Simulation summary

1. Mg$_{2}$PdCu$_{3}$ (R-3m): PET-OMat-S (machine-learned potential) (remark: without LO-TO splitting) maximum zone-center phonon frequency (no LO-TO splitting) 305 cm⁻¹
2. Nb$_{2}$MoIr (Fm-3m): SOGGA11 (remark: without LO-TO splitting) maximum zone-center phonon frequency (no LO-TO splitting) 187 cm⁻¹
3. Fe$_{3}$PdNi$_{12}$ (P4/mmm): PET-OMat-S (machine-learned potential) (remark: without LO-TO splitting) maximum zone-center phonon frequency (no LO-TO splitting) 279 cm⁻¹
4. Cr3NbHf2N6 (P3m1): PET-OMat-S (machine-learned potential) (remark: without LO-TO splitting) maximum zone-center phonon frequency (no LO-TO splitting) 565 cm⁻¹
5. Nb$_{5}$Co (Cmmm): PET-OMat-S (machine-learned potential) (remark: without LO-TO splitting) maximum zone-center phonon frequency (no LO-TO splitting) 241 cm⁻¹
6. Sc$_{4}$SiO$_{8}$ (C2/m): MACE-MPA-0 (machine-learned potential) (remark: without LO-TO splitting) maximum zone-center phonon frequency (no LO-TO splitting) 852 cm⁻¹
7. Hf$_{3}$SSe$_{5}$ (P31m): vdW-DF2 (remark: without LO-TO splitting) maximum zone-center phonon frequency (no LO-TO splitting) 266 cm⁻¹
8. Co$_{3}$Ag$_{7}$ (C2/m): EAM (force field) (remark: without LO-TO splitting) maximum zone-center phonon frequency (no LO-TO splitting) 208 cm⁻¹
9. ScPt$_{6}$Ga (P4/mmm): PBEsol (remark: without LO-TO splitting) maximum zone-center phonon frequency (no LO-TO splitting) 262 cm⁻¹
10. In3AlAs2Sb2 (P3m1): MACE-MPA-0 (machine-learned potential) (remark: without LO-TO splitting) maximum zone-center phonon frequency (no LO-TO splitting) 301 cm⁻¹
11. Fe$_{8}$Ag (I4/mmm): PET-OMat-S (machine-learned potential) (remark: without LO-TO splitting) maximum zone-center phonon frequency (no LO-TO splitting) 290 cm⁻¹
12. Ti$_{3}$NbSiC$_{2}$ (Cmcm): PBEsol (remark: without LO-TO splitting) maximum zone-center phonon frequency (no LO-TO splitting) 659 cm⁻¹
13. Mg2Pb4I11Br (Pm): r²SCAN+rVV10 (remark: without LO-TO splitting) maximum zone-center phonon frequency (no LO-TO splitting) 248 cm⁻¹
14. Ba$_{2}$CoAgN (P4/mmm): PBEsol (remark: without LO-TO splitting) maximum zone-center phonon frequency (no LO-TO splitting) 805 cm⁻¹
15. YAgCuCd (F-43m): MACE-MPA-0 (machine-learned potential) (remark: without LO-TO splitting) maximum zone-center phonon frequency (no LO-TO splitting) 147 cm⁻¹
16. CaC$_{2}$ (P-1): LDA (remark: without LO-TO splitting) maximum zone-center phonon frequency (no LO-TO splitting) 1896 cm⁻¹; vs experiment: CaC2 (I4/mmm): highest zone-centre phonon = 1858 cm⁻¹ (Raman)